First-principles data

crystal, symmetry, functional, result, lab value
Al2Ni3Mo, P4/mmm, DFT-PBEsol, elastic constant C33 234.3 GPa; elastic constant C44 149.9 GPa; Poisson's ratio (Hill average) 0.310; longitudinal speed of sound in a polycrystal 6.493 km/s; transverse speed of sound in a polycrystal 3.408 km/s; elastic Debye temperature 495.4 K, -
Sn2Cu2ZrY, P-6m2, DFT-PBEsol, elastic constant C33 110.2 GPa; elastic constant C44 68.50 GPa; Poisson's ratio (Hill average) 0.259; longitudinal speed of sound in a polycrystal 4.755 km/s; transverse speed of sound in a polycrystal 2.712 km/s; elastic Debye temperature 332.3 K, -
B4AlP3As2, R3m, DFT-PBEsol, elastic constant C33 318.6 GPa; elastic constant C44 72.26 GPa; Poisson's ratio (Hill average) 0.215; Vickers hardness (empirical estimate) 13.56 GPa; longitudinal speed of sound in a polycrystal 8.147 km/s; transverse speed of sound in a polycrystal 4.909 km/s, -
Ga2BaTe4, P4/nbm, DFT-PBEsol, elastic constant C33 57.90 GPa; elastic constant C44 13.12 GPa; Poisson's ratio (Hill average) 0.266; longitudinal speed of sound in a polycrystal 2.768 km/s; transverse speed of sound in a polycrystal 1.564 km/s; elastic Debye temperature 160.5 K, -
Tl3MgBa, I-4m2, DFT-PBEsol, elastic constant C33 54.80 GPa; elastic constant C44 13.79 GPa; Poisson's ratio (Hill average) 0.318; longitudinal speed of sound in a polycrystal 2.490 km/s; transverse speed of sound in a polycrystal 1.286 km/s; elastic Debye temperature 137.3 K, -
KLu2NbO6, R3, HSE03+SOC, elastic constant C33 182.0 GPa; elastic constant C44 48.91 GPa; Poisson's ratio (Hill average) 0.305; longitudinal speed of sound in a polycrystal 5.414 km/s; transverse speed of sound in a polycrystal 2.865 km/s; elastic Debye temperature 394.4 K, -
CoRuVSi3, R3m, hybrid DFT (HSE06), elastic constant C33 328.2 GPa; elastic constant C44 90.37 GPa; Poisson's ratio (Hill average) 0.364; longitudinal speed of sound in a polycrystal 6.797 km/s; transverse speed of sound in a polycrystal 3.141 km/s; elastic Debye temperature 439.1 K, -
Sc2O3 (scandia), R-3, DFT-PBEsol, elastic constant C33 204.1 GPa; elastic constant C44 68.03 GPa; Poisson's ratio (Hill average) 0.266; longitudinal speed of sound in a polycrystal 8.343 km/s; transverse speed of sound in a polycrystal 4.714 km/s; elastic Debye temperature 678.0 K, "Sc2O3 (Ia-3): Poisson's ratio = 0.288 (polycrystal, 99.8% dense, ultrasonic pulse-echo), longitudinal speed of sound = 8.803 km/s (polycrystal, 99.8% dense, ultrasonic pulse-echo), transverse speed of sound = 4.801 km/s (polycrystal, 99.8% dense, ultrasonic pulse-echo)"
Ba3Ga3Ge2SbO14, P321, DFT-PBEsol, elastic constant C33 171.5 GPa; elastic constant C44 50.71 GPa; Poisson's ratio (Hill average) 0.312; longitudinal speed of sound in a polycrystal 5.287 km/s; transverse speed of sound in a polycrystal 2.761 km/s; elastic Debye temperature 377.4 K, -
YHAt2, P6_3/mmc, rVV10, elastic constant C33 38.91 GPa; elastic constant C44 7.06 GPa; Poisson's ratio (Hill average) 0.279, -
Li3PS3, R3m, DFT-PBEsol, elastic constant C33 47.00 GPa; elastic constant C44 11.00 GPa; Poisson's ratio (Hill average) 0.353; longitudinal speed of sound in a polycrystal 4.862 km/s; transverse speed of sound in a polycrystal 2.319 km/s; elastic Debye temperature 297.6 K, -
Ni2PtZnN, P4/mmm, DFT-PBEsol, elastic constant C33 231.5 GPa; elastic constant C44 46.68 GPa; highest zone-centre vibration of the computed cell 603.1 cm⁻¹; Poisson's ratio (Hill average) 0.361; longitudinal speed of sound in a polycrystal 5.079 km/s; transverse speed of sound in a polycrystal 2.367 km/s, -
Al2PdSe4, P-42m, DFT-PBEsol, elastic constant C33 61.63 GPa; elastic constant C44 5.06 GPa; Poisson's ratio (Hill average) 0.409, -
CsZnGaF6, P312, DFT-PBEsol, elastic constant C33 44.46 GPa; elastic constant C44 11.87 GPa; Poisson's ratio (Hill average) 0.330; longitudinal speed of sound in a polycrystal 3.725 km/s; transverse speed of sound in a polycrystal 1.877 km/s; elastic Debye temperature 241.4 K, -
ZnRb2SiTe4, I-42m, PBE0, elastic constant C33 57.14 GPa; elastic constant C44 7.78 GPa; Poisson's ratio (Hill average) 0.263; longitudinal speed of sound in a polycrystal 2.570 km/s; transverse speed of sound in a polycrystal 1.458 km/s; elastic Debye temperature 148.1 K, -
ScZr4, I4/m, hybrid DFT (HSE06), elastic constant C33 109.5 GPa; elastic constant C44 45.84 GPa; Poisson's ratio (Hill average) 0.319; longitudinal speed of sound in a polycrystal 4.703 km/s; transverse speed of sound in a polycrystal 2.426 km/s; elastic Debye temperature 282.4 K, -
AgZnPO4 (silver zinc phosphate), I-4, DFT-PBEsol, elastic constant C33 53.30 GPa; elastic constant C44 24.12 GPa; Poisson's ratio (Hill average) 0.348; longitudinal speed of sound in a polycrystal 4.186 km/s; transverse speed of sound in a polycrystal 2.023 km/s; elastic Debye temperature 284.4 K, -
CuAgSrGe2, I-4m2, DFT-PBEsol, elastic constant C33 134.2 GPa; elastic constant C44 42.86 GPa; Poisson's ratio (Hill average) 0.284; longitudinal speed of sound in a polycrystal 4.331 km/s; transverse speed of sound in a polycrystal 2.381 km/s; elastic Debye temperature 293.6 K, -
CsKLiSb, R3m, DFT-PBEsol, elastic constant C33 5.42 GPa; elastic constant C44 3.27 GPa; Poisson's ratio (Hill average) 0.231; longitudinal speed of sound in a polycrystal 2.168 km/s; transverse speed of sound in a polycrystal 1.282 km/s; elastic Debye temperature 123.0 K, -
Al6CuLa, P4/mmm, DFT-PBEsol, elastic constant C33 150.9 GPa; elastic constant C44 55.01 GPa; Poisson's ratio (Hill average) 0.271; longitudinal speed of sound in a polycrystal 5.945 km/s; transverse speed of sound in a polycrystal 3.330 km/s; elastic Debye temperature 414.1 K, -
Cu4PdSr, P-6m2, DFT-PBEsol, elastic constant C33 203.9 GPa; elastic constant C44 47.43 GPa; Poisson's ratio (Hill average) 0.313; longitudinal speed of sound in a polycrystal 4.574 km/s; transverse speed of sound in a polycrystal 2.385 km/s; elastic Debye temperature 316.5 K, -
Au2IrMg3, P4/mmm, hybrid DFT (HSE06), elastic constant C33 119.2 GPa; elastic constant C44 65.06 GPa; Poisson's ratio (Hill average) 0.301; longitudinal speed of sound in a polycrystal 3.901 km/s; transverse speed of sound in a polycrystal 2.082 km/s; elastic Debye temperature 271.4 K, -
MoTiC, P31m, DFT-PBEsol, elastic constant C33 421.9 GPa; elastic constant C44 128.0 GPa; Poisson's ratio (Hill average) 0.284; longitudinal speed of sound in a polycrystal 7.807 km/s; transverse speed of sound in a polycrystal 4.286 km/s; elastic Debye temperature 616.7 K, -
WCdBa2O6, I4/m, DFT-PBEsol, elastic constant C33 215.2 GPa; elastic constant C44 27.77 GPa; Poisson's ratio (Hill average) 0.357; longitudinal speed of sound in a polycrystal 4.936 km/s; transverse speed of sound in a polycrystal 2.325 km/s; elastic Debye temperature 320.0 K, -